Calculated properties

The (11$\bar{2}$0) surface of Ge$_5$SSe$_2$Te$_2$ [R3m] (8.0 Å slab) was studied in GGA-PBEsol, where its average nearest-neighbor distance equals 2.597 Å, its vertical distance between the film's topmost and bottommost nuclei equals 6.513 Å and its minimum nearest-neighbour distance equals 2.419 Å.
Within DFT-LDA, a free-standing 2D crystal of MoSeTe [R3m] (layer count 3) (remark: doubtful: the gap is so narrow that the bands may be crossed or inverted) is found to have a calculated band gap E$_g$ of 0.09 eV.
Within GGA-PBEsol, Cd4 S1 Se2 Te1 [Pm, #6] is found to have a ΔE$_{mix}$ vs. R3m Cd$_2$SSe and R3m Cd$_2$TeSe of 9.718 meV per atom.
An arsenic-for-germanium substitution (site 2 of 5) in Sn$_2$Si$_3$Ge$_5$ [Cm] (sublattice concentration 1/15) was studied in r²SCAN, where its lattice parameter along the a axis equals 7.127 Å, its lattice constant b equals 4.107 Å, its unit-cell edge length c equals 16.79 Å, its doped-site bond distance d$_{avg}$, averaged over the 4 nearest neighbours equals 2.573 Å and its relative change in volume per atom equals 0.843 %.
The (001) surface of MnP-type NiSi (5.6 Å slab) was studied in GGA-PBEsol, where its work function equals 4.40 eV. In the lab, NiSi (Pnma) shows a work function of 4.84 eV (approximate value).
The (001) surface of θ-Al$_2$O$_3$ (21.9 Å slab) was studied in GGA-PBEsol, where its average nearest-neighbor distance equals 1.786 Å, its vertical distance between the film's topmost and bottommost nuclei equals 20.91 Å and its minimum nearest-neighbour distance equals 1.715 Å.
Within SCAN, the (001) surface of B1 MgSe (5.4 Å slab) is found to have a calculated minimum direct band gap of 3.235 eV. In the lab, bulk MgSe (zinc blende, F-43m) shows a band gap of 4.05 eV (300 K).
Within rSCAN, MgAl$_3$B$_8$ [P6/mmm] (remark: doubtful: the k-mesh, or the interpolation on it, may be too coarse) is found to have a near-Fermi-level density of states (DOS, window half-width ≈ 0.4 eV) of 0.107 states/eV per atom.
Within GGA-PBEsol, ZnSiN2 [R3m] is found to have a lattice parameter along the a axis of 3.058 Å and a unit-cell edge length c of 15.49 Å.
Within DFT-LDA, the (11$\bar{2}$0) surface of InGaN$_2$ [P3m1] (8.4 Å slab) is found to have a calculated band gap E$_g$ of 0.73 eV. In the lab, In0.5Ga0.5N (alloy, wurtzite, P63mc) shows a band gap of 1.75 eV (film, 295 K, optical absorption).
Within GGA-PBEsol, a potassium-for-barium substitution in Ba$_2$SrSi$_6$ [P$\bar{1}$] (sublattice concentration 1/8) is found to have a near-Fermi-level density of states (DOS, window half-width ≈ 0.4 eV) of 0.320 states/eV per atom.
Within GGA-PBEsol, Ag$_3$NbS$_4$ [P$\bar{4}$3m] is found to have a cell volume per atom of 26.1 Å³ per atom.
Within GGA-PBE, Y$_2$ScNbO$_7$ [Cm] is found to have a bulk modulus B$_0$ of 109 GPa.
Within PBE+D3(BJ), a lead-for-antimony substitution (site 2 of 4) in Sb$_4$S$_5$Se [P1] (sublattice concentration 1/12) is found to have a ΔE$_{sub}$ of -0.14 eV.
Within EAM (force field), the (110) surface of CoNiCu$_2$ [Pmmm] (4.1 Å slab) is found to have an E$_{surf}$ of 1.67 J/m².
HfZr$_2$N$_3$ [P$\bar{3}$m1] was studied in AM05, where its near-Fermi-level density of states (DOS, window half-width ≈ 0.4 eV) equals 0.295 states/eV per atom.